Calculated properties

LiBC (Cmce, No. 64) / r2SCAN meta-GGA / volume 8 Å³ per atom
HfRb2O3 (Cmcm, No. 63) / r2SCAN meta-GGA / density 5.69 g/cm³ / energy above competing phases -50 meV/atom / cohesive energy 5.43 eV/atom
Ga8SbAs7 (F-43m), (110) surface / r2SCAN meta-GGA / surface energy 0.7 J/m²
BaBeTe2 (I-42d) / r2SCAN meta-GGA / volume 31 Å³ per atom
Co3ReGe5Te3(100) surface (Pc, No. 7), ISPIN = 1 / r2SCAN meta-GGA (remark: may be polar) / surface energy 0.9 J/m²
Bi2Cs4O5 (C2/m, No. 12) / r2SCAN+rVV10 / volume 26 Å³ per atom
NiIr3Si2 (P-4m2) / r2SCAN meta-GGA / formation energy -0.5 eV per atom
Ag2BaSiS4(211) surface (I-42m, No. 121) / r2SCAN+rVV10 / surface energy 0.7 J/m²
CuY2LiSe4 (Pmc21, No. 26) / r2SCAN meta-GGA / volume 24 Å³ per atom
Ta6Ba5O18 (Pmmm, No. 47) / r2SCAN meta-GGA / density 8.51 g/cm³ / energy above competing phases 28 meV/atom / cohesive energy 6.95 eV/atom / states at Fermi level 0.21 per eV per atom
Ni12LiCsSb2O18 (Cm, No. 8) / r2SCAN+U / bulk modulus 92 GPa
AlGa3Ba12Te2O24 (Pm, No. 6) / r2SCAN+rVV10 / formation energy -2.7 eV per atom
TaNiNdCaO6(010) surface (Pc, No. 7), against: GaAs / HSE06, as a correction to r2SCAN+U (remark: 4f levels left out) / ionisation energy by HSE06 7.26 eV / electron affinity by HSE06 2.14 eV
Bi11Ni8Sc11(001) surface (C2, No. 5) / the study of adsorption in HSE06+D4 (starting from r2SCAN+rVV10's structures) / adsorption energy of C by HSE06+D4 2.67 eV
AlFeMn2Zr2 (Cmcm, No. 63) / r2SCAN meta-GGA / mean energy of a set of vacancies 2.51 eV
Lu2Si2O7 (P41212) / r2SCAN meta-GGA / volume 12 Å³ per atom; vs measured: volume = 11.70 Å³/atom (293 K, diffraction)